When intermetallic Rh₂CuZn₃ (space group Cmmm) (lattice parameters set to Rh₂AgZn₃ values) is calculated with r2SCAN, the average nearest-neighbour interatomic distance is 2.587 Å and the avg. NN distance at the Cu site (14 neighbors) is 2.792 Å. When Al₂GaAs₂Sb (space group I4̄m2) (at p = 6 GPa) is calculated with r2SCAN (remark: doubtful: the result may have an error that comes from the set-up or the analysis), the lowest optical phonon frequency at Γ (imaginary shown as negative) is 61.26 1/cm. We ran r2SCAN on intermetallic ErPdSn (space group P6̄2m) and found that its formation energy per atom is -1.0 eV/atom. We ran PET-MAD-S 1.6 (machine-learned potential) on CaCo2Si2 (space group I4/mmm) (+2.4% biaxial strain in the (001) plane) (remark: without LO-TO splitting) and found that its highest phonon wavenumber at q = 0 (without LO–TO splitting) is 367 1/cm. We ran r2SCAN on intermetallic PtAg₂Au (space group P4/mmm) and found that its DOS near E_F (about ±0.4 eV) is 0.317 states/eV per atom and its max. Γ phonon freq. (computed cell) is 182.6 1/cm. We ran PET-MAD-S 1.6 (machine-learned potential) on CaSrB₄C₄ (space group I422) and found that its volume per atom is 11 A^3/atom. When Na₂BaPtO₄ (sodium barium platinum oxide) (space group I4̄m2) is calculated with MACE-MPA-0 (machine-learned potential) (remark: without LO-TO splitting), the highest phonon wavenumber at q = 0 (without LO–TO splitting) is 607 1/cm. We ran MACE-MPA-0 (machine-learned potential) on Sc2NiAl (space group P4/mmm) and found that its volume per atom is 18 A^3/atom. We ran r2SCAN+D3(BJ) on Nb₃MoS₈ (niobium molybdenum sulfide) (space group R3m) and found that its unit-cell edge length a is 6.595 Å, its length of lattice vector c is 18.11 Å, its density is 4.611 g cm⁻³ and its average nearest-neighbour interatomic distance is 2.435 Å. We ran LDA on BaCaSe₂ (barium calcium selenide) (space group P4/mmm) and found that its theoretical electronic band gap is 1.6 eV. When Mg₄TaNbN₆ (magnesium tantalum niobium nitride) (space group Cm) is calculated with r2SCAN, the shortest center-to-vertex distance in the Nb coordination polyhedron is 1.897 Å and the longest Nb bond length in the first coordination shell is 2.013 Å. We ran HSE06 on Ba₂ZrTiN₄ (barium zirconium titanium nitride) (space group P4mm) (+2.4% equibiaxial strain in (001), other strain components zero) and found that its lowest optical phonon frequency at Γ (imaginary shown as negative) is 71.33 1/cm. We ran PET-MAD-S 1.6 (machine-learned potential) on AgInTe2 (space group R3m) and found that its G_H is 9.71 GPa, its VRH-averaged elastic modulus E is 26.79 GPa, its relative energy E_rel (reference: I4̄2d structure) is 56.56 meV/atom, its ν (Hill average) is 0.379, its speed of sound (longitudinal, polycrystalline) is 2.930 km s⁻¹ and its transverse elastic wave velocity in the polycrystal is 1.293 km s⁻¹. Experimentally, AgInTe2 (I-42d) has a longitudinal speed of sound of 3.125 km/s (polycrystal, 295 K, ultrasonic pulse-echo) and a transverse speed of sound of 1.5 km/s (at room temperature, by ultrasonic pulse-echo, on a polycrystal). When intermetallic ScPtCoIn (space group F4̄3m) is calculated with WC, the theoretical electronic band gap is 0.0 eV. When Pd₄Ca₂SiGeP₂ (space group Amm2) is calculated with PBEsol, the formation energy per atom is -0.9 eV/atom. When intermetallic Mg₅Zn (space group P6̄m2) is calculated with PET-MAD-S 1.6 (machine-learned potential), the formation energy per atom is 0.0 eV/atom.